Compound & Space group & System & Theory & Remark & Result & measured \\
\hline
NbMnIrAl & F-43m & (110) surface, 6.4 Å film & DFT (PBEsol) & - & surface formation energy 2.47 J/m^2 & - \\
tetragonal Sr₂Zn₃SnGe₄ & P4̄m2 & - & GAM & - & near-Fermi-level density of states (DOS, window half-width ≈ 0.4 eV) 0.254 states/eV per atom & - \\
Ti4AlC3 & P63/mmc & Ni substituting for Al, 16.7% Ni & HSE06 hybrid DFT & - & near-Fermi-level density of states (DOS, window half-width ≈ 0.4 eV) 0.245 states/eV per atom & - \\
cubic RhPSe (001) surface & P2₁3 & 11.6 Å thin film & HSE06 hybrid DFT & - & calculated direct band gap 0.747 eV & - \\
PtAu5Cu6 & Immm & (001) surface, 17.7 Å film & r2SCAN meta-GGA & - & near-Fermi-level density of states (DOS, window half-width ≈ 0.2 eV) 0.267 states/eV per atom & - \\
hexagonal Mg₃In & P6₃/mmc & - & AM05 & - & ΔHf -0.09 eV per atom & - \\
tetragonal MgAu₁₄Al & P4/mmm & Au-site Cu (site 4 of 5), 1 out of 28 & HSE06 hybrid DFT & - & near-Fermi-level density of states (DOS, window half-width ≈ 0.4 eV) 0.268 states/eV per atom & - \\
PdIn & Pm-3m & - & r2SCAN meta-GGA & - & a 3.268 angstrom & a = 3.25 Å (B2) \\
hexagonal Ru₂IrCo (112̄0) surface & P6̄m2 & 5.3 Å thin film & r2SCAN meta-GGA & - & total magnetic moment per atom 1.00 μB/atom & - \\
tetragonal WMo₁₄Al & P4/mmm & - & r2SCAN meta-GGA & - & a 6.292 angstrom; lattice parameter c 6.296 angstrom & - \\
orthorhombic TiVO₄ & C222₁ & - & DFT (PBEsol) & - & near-Fermi-level density of states (DOS, window half-width ≈ 0.4 eV) 0.450 states/eV per atom; spin polarisation of the electronic states near the Fermi level 81.86 %; highest spin magnetic moment among all atomic sites 0.776 μB & - \\
M-YTaO₄ & C2/c & Ta-site Ru, 1 out of 4 & HSE06 hybrid DFT & - & calculated max. energy gap near EF 2.393 eV; calculated highest occupied to lowest unoccupied eigenvalue gap 2.393 eV; total spin moment per cell 3 μB; highest spin magnetic moment among all atomic sites 2.054 μB & undoped YTaO4 (C2/c): band gap 5.0 eV (transmittance) \\
orthorhombic Zn₃CdSSeTe₂ & Amm2 & - & SevenNet-l3i5 (machine-learned potential) & - & vt (polycrystal) 1.888 km s⁻¹; Debye temperature derived from elastic moduli 209.9 K & - \\
orthorhombic NiCu (100) surface & Pnma & 3.5 Å thin film & DFT (PBEsol) & - & total magnetic moment per atom 0.28 μB/atom & - \\
tetragonal ZrS & P4/nmm & Zr-site W, W doping level: 25% & HSE06 hybrid DFT & doubtful: the average over energy may be far from the value at the Fermi level itself, and can even change the other way & near-Fermi-level density of states (DOS, window half-width ≈ 0.4 eV) 0.413 states/eV per atom & - \\
La2SiO5 & P21/c & B substituting for Si, 1 in 4 & DFT (PBEsol) & - & total spin moment per cell 1 μB; highest spin magnetic moment among all atomic sites 0.392 μB & - \\